First-principles data

Compound, Symmetry, System, observed, Method, Remark, Result
NaPd2O3, R-3m, -, -, RPBE, doubtful: it includes the strain energy of another functional's geometry, formation energy -0.7 eV per atom
Sn2W2Se5Te3, P3m1, -, -, MACE-MPA-0 (machine-learned potential), doubtful: it includes the strain energy of another functional's geometry, formation energy -0.1 eV per atom
Sn4S5Se3, Cm, "Cm site ordering, fraction of unlike pairs = 54%", -, LDA, doubtful: it includes the strain energy of another functional's geometry, energy measured from that of the Cm ordering with an unlike-pair fraction of 33% -3.706 meV/atom
Mg6Ni16As7 (magnesium nickel arsenide), Fm-3m, -, -, PBE, -, "theoretical k-mesh bandgap (can be wider than the actual bandgap, values under 0.1 eV given as 0) 0.00 eV"
NbCl4 (niobium chloride), C2/m, -, "b = 6.838 Å (powder X-ray diffraction, on the paper's own axes), density = 3.2 g/cm³ (monoclinic, 298 K)", PBE+D3(BJ), -, unit-cell parameter a 11.74 Å; cell parameter along the b axis 6.796 Å; c lattice constant 8.191 Å; calculated density 3.195 g/cm^3; mean NN distance 2.376 Å; β angle of the conventional unit cell 131.7 degrees
B2 NiSi, -, -, "NiSi (Pnma): bulk modulus = 165 GPa (powder, 300 K, synchrotron X-ray diffraction in a diamond anvil cell)", PBE, -, compression modulus 176 GPa
Ta2V2CN3, C2/m, on the lattice of Ta2Nb2CN3, -, r2SCAN, -, electronic DOS in a window of about ±0.2 eV centered on the Fermi energy 0.467 states/eV per atom
Fe3AlC (iron aluminum carbide), Pm-3m, using the Ti3AlC cell parameters, -, PET-OMat-S (machine-learned potential), -, frequency of the lowest Γ-point optical mode (negative values denote imaginary frequencies) 71.83 1/cm